PBEsol run on TaW3 (Immm, orthorhombic), biaxially strained by -2% in the (001) plane finished: density of states within about 0.2 eV of the Fermi energy = 0.378 states/eV per atom, mean magnitude of the group velocity on the Fermi surface = 8.029 10⁵ m/s, energy relative to the unstrained structure = 20.90 meV/atom, average in-plane normal stress (+ tensile, − compressive) = -10.93 GPa
LDA run on InAlN2 (P3m1) finished: computed band gap = 0.95 eV [measured: Al0.5In0.5N (alloy, wurtzite, P63mc): optical gap = 2.56 eV (film, sputtered on sapphire, degenerate n-type 10^20-10^21 cm-3, Burstein-Moss shifted)]
r2SCAN run on Cu3InAl2 (P4/mmm, tetragonal) finished: V/N = 14.3 A^3/atom
DSH run on post-perovskite magnesium metagermanate (Cmcm, orthorhombic) finished: computed smallest valence-to-conduction band gap at the same k-point = 6.080 eV [measured: MgGeO3 (Pbca): optical gap = 5.68 eV (polycrystal, 295 K, diffuse reflectance)]
r2SCAN run on Ir4Ga4AlB (C2/m) finished: ρ = 12.40 g/cm³, mean nearest-neighbour (NN) spacing = 2.308 angstrom, lattice constant a = 6.550 angstrom, b-axis lattice constant = 7.360 angstrom, length of lattice vector c = 6.567 angstrom, β angle of the conventional unit cell = 113.3 °
r2SCAN run on La2Co3Ge (R-3m, rhombohedral), at the lattice parameters of La2Rh3Ge (remark: without LO-TO splitting) finished: top zone-centre optical mode = 168 cm-1
RPA@PBEsol run on HfAuAl (P63/mmc, hexagonal) (remark: doubtful: it includes the strain energy of another functional's geometry) finished: E_form = -0.52 eV per atom
PBEsol run on Al5N2As2Sb (R3m, rhombohedral) (remark: without LO-TO splitting) finished: top zone-centre optical mode = 686 cm-1
PBE0 run on ZrSn3O8 (Pmmm, orthorhombic) finished: computed smallest valence-to-conduction band gap at the same k-point = 4.096 eV
r2SCAN run on Sn2PbSi5 (P-42m), -0.75% uniaxial strain along [001] finished: lowest Γ-point phonon frequency excluding acoustic modes (imaginary reported as negative) = 59.62 cm-1
HSE06 run on HfRhPdSn (F-43m, cubic) finished: density of states within about 0.2 eV of the Fermi energy = 0.445 states/eV per atom, mean magnitude of the group velocity on the Fermi surface = 5.239 10⁵ m/s
PBEsol run on Ga2Te3 (Imm2) (remark: doubtful: two programs disagree under PBEsol) finished: orientation-averaged phonon thermal conductivity at 300 K = 2.561 W/m·K, isotopically pure lattice thermal conductivity κ_pure at 300 K, averaged over x, y and z = 2.606 W/m·K [measured: Ga2Te3 (F-43m): thermal conductivity = 0.013 W/(cm K)]